{"compound": "WMo2HfTe8", "space_group": "Pm", "method": "PBE+D3(BJ)", "volume per atom [Å³ per atom]": 24.7}
{"compound": "GaB3N2As2", "space_group": "Pmm2", "method": "rev-vdW-DF2", "volume per atom [Å³ per atom]": 14.0}
{"compound": "SnSi3", "space_group": "P-3m1", "method": "GFN1-xTB (tight binding)", "volume per atom [Å³ per atom]": 24.1}
{"compound": "SiH4", "space_group": "Cmcm", "method": "PBEsol", "volume per atom [Å³ per atom]": 6.8}
{"compound": "BAl3Sb4", "space_group": "P-4m2", "method": "LDA", "volume per atom [Å³ per atom]": 25.8}
{"compound": "Li2MgSiS4", "space_group": "Pmn21", "method": "r²SCAN+D4", "volume per atom [Å³ per atom]": 19.9}
{"compound": "SnTiBa2O6", "space_group": "Fm-3m", "system": "at 6 gigapascals", "method": "rigid-ion Morse (force field)", "volume per atom [Å³ per atom]": 12.9}
{"compound": "Ga5P2As3", "space_group": "I-4m2", "system": "-0.8% biaxial strain in the (001) plane", "method": "LDA", "volume per atom [Å³ per atom]": 20.9}
{"compound": "zinc-blende InSb", "space_group": "F-43m", "method": "r2SCAN", "volume per atom [Å³ per atom]": 35.2, "measured": "volume 33.98 Å³/atom (diffraction)"}
{"compound": "Al3HgNi12", "space_group": "P4/mmm", "method": "PBE", "volume per atom [Å³ per atom]": 11.8}
{"compound": "IrCu3", "space_group": "I4/mmm", "method": "PET-OMat-S (machine-learned potential)", "volume per atom [Å³ per atom]": 12.6}
{"compound": "Ga2InScO6", "space_group": "P-3m1", "system": "biaxially strained by -1% in the (0001) plane", "method": "PET-MAD-S 1.6 (machine-learned potential)", "volume per atom [Å³ per atom]": 11.1}
{"compound": "B1 RbH", "method": "PBEsol", "volume per atom [Å³ per atom]": 26.0, "measured": "volume 27.35 Å³/atom (298 K, diffraction)"}
{"compound": "B2 NiAl", "space_group": "Pm-3m", "method": "PBEsol", "volume per atom [Å³ per atom]": 11.7, "measured": "volume 11.96 Å³/atom (diffraction)"}
{"compound": "low cristobalite (SiO2)", "system": "biaxially strained by -1.5% in the (001) plane", "method": "PBEsol", "volume per atom [Å³ per atom]": 14.4, "measured": "unstrained SiO2 (P41212): volume 14.27 Å³/atom (diffraction)"}
{"compound": "ZnCu3F8", "space_group": "Cmmm", "method": "PBEsol", "volume per atom [Å³ per atom]": 11.3}
{"compound": "ordered Cd0.5Hg0.5S0.5Te0.5", "space_group": "R3m", "method": "PET-OMAD-S (machine-learned potential)", "volume per atom [Å³ per atom]": 29.6}
{"compound": "NiCo3RuSi10", "space_group": "Imm2", "system": "biaxially strained by +2% in the (001) plane", "method": "PBEsol", "volume per atom [Å³ per atom]": 13.2}
{"compound": "ZnCdMgO3", "space_group": "P3m1", "system": "biaxially strained by +1% in the (0001) plane", "method": "r2SCAN", "volume per atom [Å³ per atom]": 13.3}
{"compound": "Te2SO9", "space_group": "Cmmm", "method": "r2SCAN", "volume per atom [Å³ per atom]": 12.8}
{"compound": "ordered Ga0.5In0.5As0.5Sb0.5", "space_group": "P3m1", "method": "r2SCAN", "volume per atom [Å³ per atom]": 28.7}
{"compound": "CaCdMg2Se4", "space_group": "Cm", "system": "biaxially strained by +3% in the (001) plane", "method": "SevenNet-l3i5 (machine-learned potential)", "volume per atom [Å³ per atom]": 30.4}
{"compound": "Pt3SSe4Te", "space_group": "Cm", "method": "PBE+D3(BJ)", "volume per atom [Å³ per atom]": 21.1}
{"compound": "BeZrSi", "space_group": "P63/mmc", "method": "r2SCAN", "volume per atom [Å³ per atom]": 14.5}